Computed values

Within DFT (PBEsol), ThCr2Si2-type Ni₂BaAs₂ (uniaxial strain ε = -1.2% along [110]) is found to have a lattice constant a of 4.047 Å, a lattice constant c of 11.77 Å, a density of 6.972 g/cm³, a mean distance to the nearest neighbour of 2.535 Å, a shortest distance from Ni to its first shell of neighbours of 2.330 Å and a longest distance from Ni to its first shell of neighbours of 2.330 Å. When unstrained Ni2BaAs2 (I4/mmm) is measured, a = 4.112, c = 11.54 Å. Li3AsO4 (space group Pmn21) (+1% biaxial strain in the (001) plane) was studied in DFT (PBE), where its lattice constant a equals 6.399 Å, its lattice constant b equals 5.500 Å, its lattice constant c equals 4.999 Å, its density equals 3.015 g/cm³, its mean distance to the nearest neighbour equals 1.821 Å and its shortest distance from Li to its first shell of neighbours equals 1.964 Å. When Li3AsO4 (Pmn21) is measured, a = 6.276 Å (powder X-ray diffraction, on the paper's own axes). When unstrained Li3AsO4 (orthorhombic, Pmn21) is measured, the density is 3.07 g/cm³ (288 K). Within DFT (PBEsol), SnZrO₄ (space group Cmmm) ((010) in-plane biaxial strain of -1%) is found to have a lattice constant a of 6.733 Å, a lattice constant b of 6.889 Å, a lattice constant c of 3.180 Å, a density of 6.168 g/cm³, a mean distance to the nearest neighbour of 2.061 Å and a shortest distance from Sn to its first shell of neighbours of 2.047 Å. Within DFT (PBE), Mg2CdZn3O6 (space group P3m1) (-1% biaxial strain in the (11-20) plane) is found to have a lattice constant a of 3.078 Å, a lattice constant c of 15.11 Å, a density of 6.016 g/cm³, a mean distance to the nearest neighbour of 2.148 Å, a shortest distance from Cd to its first shell of neighbours of 2.342 Å and a longest distance from Cd to its first shell of neighbours of 2.349 Å. ordered Ga₀.₈₇₅Al₀.₁₂₅P₀.₃₇₅As₀.₆₂₅ (space group Cm) ((001) in-plane biaxial strain of +0.8%) was studied in DFT (PBEsol), where its lattice constant a equals 13.19 Å, its lattice constant b equals 3.978 Å, its lattice constant c equals 13.60 Å, its density equals 4.651 g/cm³, its mean distance to the nearest neighbour equals 2.400 Å and its shortest distance from As to its first shell of neighbours equals 2.427 Å. FeCo2 (space group P-6m2) (-2.4% biaxial strain in the (0001) plane) was studied in DFT (PBEsol) (remark: doubtful), where its lattice constant a equals 2.384 Å, its lattice constant c equals 11.85 Å, its density equals 9.897 g/cm³, its mean distance to the nearest neighbour equals 2.384 Å, its shortest distance from Co to its first shell of neighbours equals 2.384 Å and its longest distance from Co to its first shell of neighbours equals 2.435 Å. NbWS4 (space group Cm) (-2.4% biaxial strain in the (100) plane) was studied in PBE+D3(BJ), where its lattice constant a equals 11.99 Å, its lattice constant b equals 3.153 Å, its lattice constant c equals 5.475 Å, its density equals 6.577 g/cm³, its mean distance to the nearest neighbour equals 2.406 Å and its shortest distance from S to its first shell of neighbours equals 2.398 Å. Within r2SCAN meta-GGA, tetragonal NbYO₄ (space group I4₁/a) (5 GPa) is found to have a lattice constant a of 5.151 Å, a lattice constant c of 10.81 Å, a density of 5.690 g/cm³ and a mean distance to the nearest neighbour of 1.944 Å. In the lab, NbYO4 (fergusonite, tetragonal, I41/a) at ambient pressure shows a density of 5.7 g/cm³ (natural mineral). In the lab, NbYO4 (fergusonite-(Y), scheelite type, I41/a) at ambient pressure shows a = 5.16, c = 10.89 Å.